## ordered Ta0.5Nb0.5WP2 (P-6m2, #187)
r2SCAN+SOC results
enthalpy of formation: -0.72 eV/atom

## SrAu2Al2 (I4/mmm, #139)
MACE-MPA-0 (machine-learned potential) results
enthalpy of formation: -0.65 eV/atom

## Hf4NbMoC6 (C2/m, #12)
GGA-PBEsol results
enthalpy of formation: -0.79 eV/atom

## ordered AgI0.75Cl0.25 (Pm-3m, #221)
GGA-PBEsol results
enthalpy of formation: -0.31 eV/atom

## CsCaCuSe2 (Cmme, #67)
GGA-PBEsol results
enthalpy of formation: -1.10 eV/atom

## PtSi (P4/nmm, #129)
HSE results
enthalpy of formation: -0.75 eV/atom
measured: PtSi (Pnma): formation enthalpy -120 kJ/mol (298.15 K)

## Nb3Al5 (Fmm2, #42)
GGA-PBEsol results
enthalpy of formation: -0.16 eV/atom

## YMgLaAg (F-43m, #216)
r²SCAN results
enthalpy of formation: -0.14 eV/atom

## K2BiRuO6 (Fm-3m, #225)
r²SCAN results
enthalpy of formation: -1.27 eV/atom

## ordered MgS0.8Te0.2 (I-4m2, #119)
GGA-PBEsol results
enthalpy of formation: -1.28 eV/atom

## InGaS2Se (Cmc21, #36)
r2SCAN+rVV10 results
enthalpy of formation: -0.82 eV/atom

## SrNiAuZn2 (Cmcm, #63)
r2SCAN+rVV10 results
enthalpy of formation: -0.33 eV/atom

## NaBi2TaO6 (R3, #146)
AM05 results
enthalpy of formation: -1.99 eV/atom

## LaIr2B2 (Fddd)
SevenNet-l3i5 (machine-learned potential) results
enthalpy of formation: -0.76 eV/atom

## Ag2CaSiSSe3 (Cm)
r²SCAN results
enthalpy of formation: -0.83 eV/atom

## TiPtAg (I4mm)
RPA@PBEsol results
remark: doubtful: it includes the strain energy of another functional's geometry
enthalpy of formation: -0.53 eV/atom

## CoGaGe (F-43m, #216)
HSE results
enthalpy of formation: 0.03 eV/atom

## Na2TlTaSe4 (I-42m, #121)
MACE-MPA-0 (machine-learned potential) results
enthalpy of formation: -0.87 eV/atom

## Ag2CuSi (P4/mmm, #123)
PBEsol+SOC results
remark: doubtful: it includes the strain energy of another functional's geometry
enthalpy of formation: 0.18 eV/atom

## InGaAsSb (R3m)
HSE results
remark: doubtful: it includes the strain energy of another functional's geometry
enthalpy of formation: -0.22 eV/atom

## InAl4As4P (R3m)
r²SCAN results
enthalpy of formation: -0.58 eV/atom

## Ti6SnTe2 (P-62m, #189)
PET-OMat-S (machine-learned potential) results
enthalpy of formation: -0.36 eV/atom

## AlRuAs (P4/nmm, #129)
r²SCAN results
enthalpy of formation: -0.39 eV/atom

## MgAg2SiSe4 (I-42m, #121)
rev-vdW-DF2 results
remark: doubtful: it includes the strain energy of another functional's geometry
enthalpy of formation: -0.46 eV/atom

## Hf3Sc5In (Imm2, #44)
r²SCAN results
enthalpy of formation: -0.04 eV/atom

## Sc3AlO (Pmmm, #47)
MS2 results
enthalpy of formation: -1.44 eV/atom

## Pb3Bi2Se6 (R-3m, #166)
rVV10 results
enthalpy of formation: -0.49 eV/atom

## ScCuZn2 (Fm-3m, #225)
PET-OMAD-S (machine-learned potential) results
enthalpy of formation: -0.28 eV/atom

## MgCdZn2S4 (Amm2)
vdW-DF-cx results
remark: doubtful: it includes the strain energy of another functional's geometry
enthalpy of formation: -0.97 eV/atom

## Rb2BiIO6 (Fm-3m, #225)
MACE-MPA-0 (machine-learned potential) results
enthalpy of formation: -1.20 eV/atom

## Cd5SSe2Te2 (R3m)
HSE results
enthalpy of formation: -0.50 eV/atom

## Cs2KZrOBr5 (I4mm, #107)
GGA-PBEsol results
enthalpy of formation: -1.98 eV/atom